First-principles data

Q: What does rVV10 give for ordered In0.5Ga0.5BiS in #8 (sheared by +3.38% between the [001] and [010] axes)?
A: The lowest Γ-point phonon frequency excluding acoustic modes (imaginary reported as negative) is 39.45 cm⁻¹.

Q: What does DFT-HSE06 give for TaVGe in #139?
A: The electronic density of states near the Fermi level (within about 0.2 eV) is 0.484 states/eV per atom.

In experiments on unstrained Mg2SiO4 (forsterite), the refractive index is 1.67 (at 589 nm, single value for birefringent crystal).
Q: What does DFT-r2SCAN give for Mg2SiO4 in #164 (uniaxially strained by +2.4% along [11-20])?
A: The lowest Γ-point phonon frequency excluding acoustic modes (imaginary reported as negative) is 155.0 cm⁻¹, the one-third of the trace of the high-frequency dielectric tensor is 2.705 and the directionally averaged long-wavelength refractive index is 1.645.

Task: estimate the BLYP result for LaCdZnAl2 in I-4m2.
Answer: calculated Eg 0.00 eV

Q: What does DFT-PBEsol give for Mg2Cd4S3Se3 in #156 (3 GPa) (remark: without LO-TO splitting)?
A: The highest phonon wavenumber at q = 0 (without LO–TO splitting) is 382 cm⁻¹.

Task: estimate the DFT-HSE06 result for K2NbF4 in I4/mmm (remark: doubtful: it relaxed to a cell whose proportions differ from the given one's by over 8%).
Answer: electronic density of states near the Fermi level (within about 0.2 eV) 0.660 states/eV per atom

Q: What does PET-OMAD-S (machine-learned potential) give for Al2S2Te in I41md?
A: The incompressibility is 30 GPa.

Q: What does DFT (LDA) give for Rh3P3I5Cl in #157?
A: The formation energy is -0.67 eV atom⁻¹.

Q: What does DFT (LDA) give for Mg5S4Te in I-4?
A: The V/N is 24.2 Å³/atom.

Q: What does DFT-PBEsol give for CdZrZnSn in #47?
A: The incompressibility is 98 GPa.

Q: What does DFT-HSE06 give for NbMoPt4 in Pmmm?
A: The formation energy is -0.64 eV atom⁻¹.

Q: What does PET-MAD-S 1.6 (machine-learned potential) give for RhCuAl4 in #124?
A: The lowest Γ-point phonon frequency excluding acoustic modes (imaginary reported as negative) is -70.52 cm⁻¹.

Q: What does r2SCAN+rVV10 give for Ag2Cu3 in #12 (using the Pd2Cu3 cell parameters)?
A: The electronic density of states near the Fermi level (within about 0.2 eV) is 0.263 states/eV per atom.

Task: estimate the HISS result for Co2Al2PbSi in Imma.
Answer: V/N 15.3 Å³/atom

Q: What does r2SCAN+D3(BJ)-ATM give for ordered Sr0.25Ca0.75Te0.5S0.5 in #65?
A: The one-third of the trace of the high-frequency dielectric tensor is 5.209 and the directionally averaged long-wavelength refractive index is 2.282.

As measured, unstrained LaNbO4 (C2/c) has a volume of 13.85 Å³/atom (diffraction).
Q: What does TM give for t-LaNbO4 ((001) in-plane biaxial strain of -0.8%)?
A: The V/N is 13.9 Å³/atom.

Q: What does DFT-PBEsol give for SrLaNi2N2 in #115?
A: The shear sound speed (polycrystalline) is 2.773 km s⁻¹ and the θD^el is 365.7 K.

Measurements on SrO (Fm-3m) at ambient pressure find a highest zone-centre phonon of 224.2 cm⁻¹ (TO mode).
Q: What does DFT-PBEsol give for rock salt SrO in #225 (4 GPa) (remark: without LO-TO splitting)?
A: The highest phonon wavenumber at q = 0 (without LO–TO splitting) is 230 cm⁻¹.

Task: estimate the DFT-r2SCAN result for Tl2PdCl3Br in #38 (uniaxially strained by +0.8% along [001]).
Answer: lowest Γ-point phonon frequency excluding acoustic modes (imaginary reported as negative) 32.23 cm⁻¹, one-third of the trace of the high-frequency dielectric tensor 3.791 and directionally averaged long-wavelength refractive index 1.947

Q: What does DFT-PBEsol give for Y2NiZnSi2 in #25 (2.5 GPa) (remark: doubtful: it relaxed to a cell whose proportions differ from the given one's by over 8%)?
A: The electronic density of states near the Fermi level (within about 0.2 eV) is 0.609 states/eV per atom.

Task: estimate the DFT-r2SCAN result for W3Zn2CdGa6 in #69.
Answer: ρ 11.09 g/cm³, average nearest-neighbour interatomic distance 2.652 angstrom, unit-cell parameter a 5.390 angstrom, b lattice parameter 8.352 angstrom, length of lattice vector c 16.14 angstrom and average Ga-site bond length (12 nearest neighbors) 2.781 angstrom

Task: estimate the DFT-HSE06 result for In2Al5P3As4 in #160 (-4.5% strain along [0001], no Poisson relaxation).
Answer: calculated smallest valence-to-conduction band gap at the same k-point 2.237 eV

Task: estimate the TASK result for Ag3NbSe4 in #215.
Answer: average electron effective mass 1.54 m_0

Q: What does DFT-HSE06 give for CoSn4 in Ccce?
A: The V/N is 21.7 Å³/atom.